DFT results

Within Buckingham (force field), orthorhombic titania in Pnma ((010) in-plane biaxial strain of +2%) (remark: doubtful: it relaxed to a cell whose proportions differ from the given one's by over 8%) is found to have a V/N of 17.7 Å^3/atom. Experiment gives unstrained TiO2 (P42/mnm) a volume of 10.40 Å³/atom (diffraction).